Ge by r²SCAN+D4 -> longitudinal elastic wave velocity 5.26 km s⁻¹, S-wave velocity VS 3.24 km s⁻¹, θD 374 K; vs experiment: longitudinal speed of sound = 5.41 km/s, transverse speed of sound = 3.2 km/s (cubic), Debye temperature = 370 K (diamond)
Mn3Sn (space group P63/mmc) by vdW-DF2 -> longitudinal elastic wave velocity 4.18 km s⁻¹, S-wave velocity VS 2.24 km s⁻¹, θD 296 K
chalcopyrite CuGaSe2 by MS2 -> longitudinal elastic wave velocity 4.44 km s⁻¹, S-wave velocity VS 2.35 km s⁻¹, θD 278 K; vs experiment: Debye temperature = 262 K (chalcopyrite, low-temperature limit, T to 0 K)
YCo3B2 (space group No. 191) by rev-vdW-DF2 -> longitudinal elastic wave velocity 7.20 km s⁻¹, S-wave velocity VS 4.15 km s⁻¹, θD 620 K; vs experiment: Debye temperature = 573 K (calorimetric, specific heat)
PtHg2 (space group No. 123) by SCAN -> longitudinal elastic wave velocity 3.07 km s⁻¹, S-wave velocity VS 1.36 km s⁻¹, θD 159 K; vs experiment: Debye temperature = 167 K (tetragonal, 199Hg Mössbauer recoil-free fraction)
tetradymite-type Sb2Te2Se by BEEF-vdW -> longitudinal elastic wave velocity 2.33 km s⁻¹, S-wave velocity VS 1.44 km s⁻¹, θD 129 K
CoSb3 (space group No. 204) by AM05 -> longitudinal elastic wave velocity 4.82 km s⁻¹, S-wave velocity VS 2.86 km s⁻¹, θD 332 K; vs experiment: longitudinal speed of sound = 4.76 km/s (skutterudite, 298 K, 99% dense), transverse speed of sound = 2.83 km/s (skutterudite, 298 K, 99% dense), Debye temperature = 307 K (skutterudite)
CdI2-type NiTe2 by vdW-DF3-opt2 -> longitudinal elastic wave velocity 3.61 km s⁻¹, S-wave velocity VS 1.96 km s⁻¹, θD 225 K
CeCo3B2 (space group No. 191) by PBE+D3 -> longitudinal elastic wave velocity 6.69 km s⁻¹, S-wave velocity VS 3.76 km s⁻¹, θD 563 K; vs experiment: Debye temperature = 278 K (calorimetric, specific heat)
fluorite-type CoSi2 (space group Fm-3m) by DFT-PBEsol -> longitudinal elastic wave velocity 7.62 km s⁻¹, S-wave velocity VS 3.83 km s⁻¹, θD 548 K; vs experiment: Debye temperature = 510 K
CaO by revPBE+D3 -> longitudinal elastic wave velocity 7.95 km s⁻¹, S-wave velocity VS 4.82 km s⁻¹, θD 663 K; vs experiment: longitudinal speed of sound = 7.945 km/s (lime, polycrystal, 298 K, 98% dense, ultrasonic interferometry), transverse speed of sound = 4.739 km/s (rock salt, 273 K, Hill average of single-crystal constants, ultrasonic pulse), Debye temperature = 674.4 K (rock salt, 298 K, from elastic constants, Hill average, pulse ultrasonics)
BiCuOSe (space group No. 129) by vdW-DF2 -> longitudinal elastic wave velocity 3.22 km s⁻¹, S-wave velocity VS 1.41 km s⁻¹, θD 166 K; vs experiment: longitudinal speed of sound = 3.29 km/s (polycrystal, 295 K, ultrasonic pulse-echo), transverse speed of sound = 1900 m/s, Debye temperature = 243 K (from elastic constants)
LaOs4Sb12 (space group Im-3) by vdW-DF-cx -> longitudinal elastic wave velocity 4.38 km s⁻¹, S-wave velocity VS 2.42 km s⁻¹, θD 276 K; vs experiment: Debye temperature = 270 K (single crystal, calorimetric, relaxation calorimetry)
Os (space group No. 194) by optB86b-vdW -> longitudinal elastic wave velocity 5.88 km s⁻¹, S-wave velocity VS 3.47 km s⁻¹, θD 473 K; vs experiment: longitudinal speed of sound = 5750 m/s (polycrystal, 293 K), transverse speed of sound = 3340 m/s (hcp), Debye temperature = 500 K (0 K)
chalcopyrite CuInSe2 (space group I-42d) by DFT-PBE -> longitudinal elastic wave velocity 3.87 km s⁻¹, S-wave velocity VS 1.98 km s⁻¹, θD 222 K; vs experiment: longitudinal speed of sound = 3.77 km/s (diamond-like, literature experiment), transverse speed of sound = 2.1 km/s (diamond-like, literature experiment), Debye temperature = 221.9 K (chalcopyrite)
wurtzite ZnO (space group P63mc) by DFT-PBE -> longitudinal elastic wave velocity 5.81 km s⁻¹, S-wave velocity VS 2.76 km s⁻¹, θD 400 K; vs experiment: longitudinal speed of sound = 6350 m/s, transverse speed of sound = 2.86 km/s (298 K), Debye temperature = 414 K (calorimetric, T→0 limit from published cryogenic heat capacities)
RbOs2O6 (space group No. 227) by AM05 -> longitudinal elastic wave velocity 5.98 km s⁻¹, S-wave velocity VS 3.49 km s⁻¹, θD 472 K; vs experiment: Debye temperature = 186 K (β-pyrochlore)
herzenbergite (SnS) by revPBE+D3 -> longitudinal elastic wave velocity 3.77 km s⁻¹, S-wave velocity VS 2.24 km s⁻¹, θD 254 K; vs experiment: longitudinal speed of sound = 3715 m/s (ultrasonic pulse echo), transverse speed of sound = 1701 m/s (ultrasonic pulse echo), Debye temperature = 190 K (effective lattice temperature seen by Sn, high-temperature region, 119Sn Mössbauer recoil-free fraction)
Nd3Ni13B2 (space group No. 191) by revPBE -> longitudinal elastic wave velocity 5.23 km s⁻¹, S-wave velocity VS 2.83 km s⁻¹, θD 393 K; vs experiment: Debye temperature = 285.9 K (calorimetric)
Ca2CuO3 (space group No. 71) by r²SCAN+rVV10 -> longitudinal elastic wave velocity 7.25 km s⁻¹, S-wave velocity VS 4.13 km s⁻¹, θD 581 K; vs experiment: Debye temperature = 521 K (single crystal, calorimetric, heat capacity)
LaNi12B6 (space group No. 36) by DFT-PBEsol -> longitudinal elastic wave velocity 6.61 km s⁻¹, S-wave velocity VS 3.59 km s⁻¹, θD 552 K
ZrSiS (space group No. 129) by SCAN -> longitudinal elastic wave velocity 7.34 km s⁻¹, S-wave velocity VS 4.42 km s⁻¹, θD 563 K
spinel CdCr2Se4 by r²SCAN+D4 -> longitudinal elastic wave velocity 4.46 km s⁻¹, S-wave velocity VS 2.21 km s⁻¹, θD 260 K; vs experiment: Debye temperature = 360 K (spinel, 90 K)
β-pyrochlore KOs2O6 by r²SCAN+D4 -> longitudinal elastic wave velocity 5.92 km s⁻¹, S-wave velocity VS 3.48 km s⁻¹, θD 473 K; vs experiment: Debye temperature = 280 K (β-pyrochlore)
orthopyroxene-type MnGeO3 by r²SCAN+rVV10 -> longitudinal elastic wave velocity 5.90 km s⁻¹, S-wave velocity VS 3.04 km s⁻¹, θD 441 K; vs experiment: Debye temperature = 230 K (orthopyroxene (enstatite type), calorimetric, from heat capacity between 15.6 and 29 K); MnGeO3 (ilmenite structure, R-3): longitudinal speed of sound = 6.96 km/s (polycrystal), transverse speed of sound = 3.61 km/s (polycrystal)
fcc Ir (space group Fm-3m) by BEEF-vdW -> longitudinal elastic wave velocity 5.28 km s⁻¹, S-wave velocity VS 3.12 km s⁻¹, θD 419 K; vs experiment: longitudinal speed of sound = 5.38 km/s (298 K), transverse speed of sound = 3050 m/s (fcc), Debye temperature = 420 K (low-temperature value)
W by AM05 -> longitudinal elastic wave velocity 5.28 km s⁻¹, S-wave velocity VS 2.87 km s⁻¹, θD 382 K; vs experiment: longitudinal speed of sound = 5.22 km/s (polycrystal, 295 K), transverse speed of sound = 2.89 km/s (ultrasonic), Debye temperature = 383 K (A2)
LiH (space group No. 225) by vdW-DF2 -> longitudinal elastic wave velocity 10.3 km s⁻¹, S-wave velocity VS 6.90 km s⁻¹, θD 1095 K; vs experiment: longitudinal speed of sound = 10.05 km/s (polycrystal, 298 K, 7Li isotope, ultrasound), transverse speed of sound = 6.7 km/s (polycrystal, 298 K, 7Li isotope, shock waves), Debye temperature = 953 K (0 to 300 K, calorimetric, 7Li isotope, average over 0-300 K)
Hf2InC MAX phase by vdW-DF2 -> longitudinal elastic wave velocity 4.53 km s⁻¹, S-wave velocity VS 2.72 km s⁻¹, θD 336 K; vs experiment: Debye temperature = 330 K (211 MAX phase, calorimetric)
Cr (space group No. 229) by vdW-DF2 -> longitudinal elastic wave velocity 6.71 km s⁻¹, S-wave velocity VS 3.99 km s⁻¹, θD 562 K; vs experiment: longitudinal speed of sound = 6.61 km/s (at 293 K), transverse speed of sound = 4.03 km/s (polycrystal, 293 K), Debye temperature = 600 K (bulk value, not surface)
monteponite (CdO) by SCAN -> longitudinal elastic wave velocity 5.18 km s⁻¹, S-wave velocity VS 2.53 km s⁻¹, θD 360 K; vs experiment: Debye temperature = 415 K (cubic)
hcp Ru (space group P63/mmc) by DFT-PBE -> longitudinal elastic wave velocity 6.87 km s⁻¹, S-wave velocity VS 4.01 km s⁻¹, θD 552 K; vs experiment: longitudinal speed of sound = 6530 m/s, transverse speed of sound = 3740 m/s (hcp), Debye temperature = 600 K (hexagonal)